| crystal | space group | case | functional | remark | result | expt. |
|---|---|---|---|---|---|---|
| tetragonal CaPb$_4$Te$_5$ | I4/mmm | - | PET-OMat-S (machine-learned potential) | - | energy of formation -0.66 eV/atom | - |
| AgCuHgSnTe4 | I-4 | at 8 GPa | r2SCAN meta-GGA | - | change in volume -12.08 % | - |
| kagome iron monogermanide | - | -2.4% uniaxial strain along [1-100] | PET-OMat-S (machine-learned potential) | - | volume 14.3 Å³/atom | unstrained FeGe (P213): volume 12.89 Å³/atom (diffraction) |
| orthorhombic CdMg$_2$O$_3$ | Immm | - | DFT (PBEsol) | - | volume 10.7 Å³/atom | - |
| tetragonal Al$_5$LaRh | P4/mmm | - | DFT-LDA | - | density of states within about 0.2 eV of the Fermi level 0.252 states/eV per atom | - |
| SiN | Pnnm | - | DFT (PBEsol) | - | lowest optical phonon at the zone centre (negative if imaginary) 78.31 cm⁻¹; mean electronic relative permittivity 5.351; long-wavelength refractive index (mean over directions) 2.313 | SiN (phase not stated): refractive index 2.2 (at 1550 nm, LPCVD film, nominal composition) |
| orthorhombic ordered Hg$_{0.2}$Cd$_{0.8}$Se$_{0.8}$Te$_{0.2}$ | Imm2 | - | Stillinger-Weber (force field) | - | bulk modulus 50 GPa | - |
| rhombohedral AcCsOSe | R3m | - | r2SCAN meta-GGA | - | density 6.187 g/cm³; mean distance to the nearest neighbour 2.907 Å; lattice constant a 4.167 Å; lattice constant c 24.36 Å; mean distance from the O site to its 3 nearest neighbours 2.562 Å | - |
| tetragonal AgCa$_2$ | I4/mcm | - | vdW-DF3-opt1 | - | density of states within about 0.2 eV of the Fermi level 0.780 states/eV per atom | - |
| monoclinic ordered Al$_{0.5}$In$_{0.5}$P$_{0.25}$As$_{0.75}$ | C2/m | +2.4% biaxial strain in the (001) plane | r2SCAN meta-GGA | - | volume 20.7 Å³/atom | - |
| Ag2CdGeS2Se2 | Fmm2 | - | r²SCAN+SOC | doubtful: it includes the strain energy of another functional's geometry | energy of formation -0.40 eV/atom | - |
| monoclinic HI$_2$K | C2/c | - | r2SCAN meta-GGA | - | mean electronic relative permittivity 2.985; long-wavelength refractive index (mean over directions) 1.728 | - |
| CaCu4In | F-43m | - | BLYP | - | density of states within about 0.2 eV of the Fermi level 0.476 states/eV per atom | - |
| SrPt2SiAl | I-4m2 | on the lattice of SrPt2GaAl | r2SCAN meta-GGA | - | theoretical band gap 0.00 eV | - |
| PbO | P63mc | - | rVV10 | - | volume 21.8 Å³/atom | PbO (P4/nmm): volume 19.84 Å³/atom (diffraction) |
| hexagonal Sb$_4$Si$_3$ | P6$_3$/m | - | r2SCAN meta-GGA | doubtful | density of states within about 0.4 eV of the Fermi level 0.269 states/eV per atom | - |